DFT results

* wurtzite beryllium monoxide [P6$_{3}$mc], sheared by +6.75% between the [1$\bar{1}$00] and [11$\bar{2}$0] axes: r²SCAN (remark: without LO-TO splitting) highest phonon wavenumber at q = 0 (without LO–TO splitting) 899 cm^-1 [experiment: unstrained BeO (bromellite, P63mc): highest zone-centre phonon 1097 cm⁻¹ (Raman)]
* Ge$_{2}$Si$_{3}$C$_{3}$ [P3m1], sheared by +1.5% between the [11$\bar{2}$0] and [1$\bar{1}$00] axes: DFT-LDA computed E$_{gap}$ 0.00 eV
* HfTaW$_{2}$Si$_{2}$ [Fmm2]: GGA-PBEsol density of states within about 0.2 eV of the Fermi energy 0.721 states/eV per atom
* InGa$_{5}$Al$_{2}$As$_{8}$ [R3m]: PET-OMAD-S (machine-learned potential) V/N 23.5 Å³/atom
* RbScTe2 [P63/mmc]: r²SCAN V/N 34.3 Å³/atom
* anti-rutile dititanium nitride: GGA-PBEsol V/N 12.0 Å³/atom [experiment: volume 12.37 Å³/atom (diffraction)]
* LiSrP [Cmcm]: HSE06@PBE computed E$_{gap}$ 2.08 eV
* MgAuZn [Pm], at the lattice parameters of MgRhZn: GGA-PBEsol mean nearest-neighbor separation 2.615 Å, mean first-shell distance ⟨R⟩ for the Au site 2.753 Å
* MgZnHfTiN$_{4}$ [P2/m], under biaxial strain of +1.2% in the (001) plane: MACE-MPA-0+D3(BJ) (machine-learned potential) strain energy E$_{s}$ 4.175 meV/atom, mean in-plane stress (negative in compression) 5.266 GPa
* La$_{2}$Pt$_{2}$SbAs [C2/m]: optB86b-vdW (remark: doubtful: it includes the strain energy of another functional's geometry) LaPtAs–LaPtSb mixing energy (P63/mmc endmembers as reference) 6.198 meV/atom
* Ca$_{2}$InSbO$_{6}$ [C2/m], under biaxial strain of -1.6% in the (100) plane: GGA-PBEsol lowest ω$_{opt}$(Γ) (< 0 if imaginary) 16.76 cm^-1, average high-frequency dielectric constant 4.280, directionally averaged long-wavelength refractive index 2.069
* AgAuAl$_{2}$Se$_{4}$ [I$\bar{4}$]: HSE V/N 24.5 Å³/atom
* Ta3Ru [Fm-3m]: vdW-DF-cx V/N 16.4 Å³/atom
* Ge$_{3}$C [P6$_{3}$mc]: OFR2 density of states within about 0.2 eV of the Fermi energy 0.160 states/eV per atom
* AlBF$_{4}$ [I$\bar{4}$2m]: TASK computed minimum direct band gap 5.144 eV
* VIrNi [P6$_{3}$/mmc]: HSE (remark: without LO-TO splitting) highest phonon wavenumber at q = 0 (without LO–TO splitting) 276 cm^-1
* stibnite diantimony trisulfide [Pnma], under biaxial strain of +4.5% in the (001) plane: r²SCAN50 (remark: doubtful: the step to a band edge, which was taken from another method's bands, may not hold here) computed minimum direct band gap 3.660 eV [experiment: unstrained Sb2S3 (Pnma): smallest direct gap 1.72 eV (single crystal, direct, optical absorption)]
* scandium oxysulphide (Sc$_{2}$O$_{2}$S) [P$\bar{3}$m1]: QSGW computed minimum direct band gap 4.773 eV
* Hg$_{3}$Al$_{3}$Sb$_{3}$SO$_{2}$ [Cm]: DFT-LDA computed minimum direct band gap 0.297 eV
* K$_{2}$HgSnSe$_{4}$ [I$\bar{4}$2m], biaxially strained by +3% in the (001) plane, cell otherwise fixed: r²SCANh computed minimum direct band gap 2.543 eV, strain energy E$_{s}$ 7.361 meV/atom, mean in-plane stress (negative in compression) 1.309 GPa
* Mg$_{2}$InPN$_{4}$ [Pmn2$_{1}$]: DD-RSH-CAM computed minimum direct band gap 4.028 eV
* Rb$_{3}$K$_{3}$Te$_{2}$SSe$_{3}$ [R3]: PET-OMat-S (machine-learned potential) G$_{H}$ 6.12 GPa, aggregate Young's modulus Y (VRH) 15.86 GPa, highest phonon frequency at q = 0 for the cell used in the calculation 335.5 cm^-1, RbKTeSe–RbKSSe mixing energy (P3m1 endmembers as reference) 4.619 meV/atom, ν$_{VRH}$ 0.296, longitudinal acoustic velocity (polycrystalline average) 2.624 km s⁻¹
* GeBi$_{2}$SeTe$_{3}$ [R3m]: r²SCAN+rVV10 (remark: without LO-TO splitting) highest phonon wavenumber at q = 0 (without LO–TO splitting) 182 cm^-1
* Sn$_{2}$Si$_{3}$ [Imm2], at the lattice parameters of Ge$_{2}$Si$_{3}$: TASK density of states within about 0.2 eV of the Fermi energy 0.064 states/eV per atom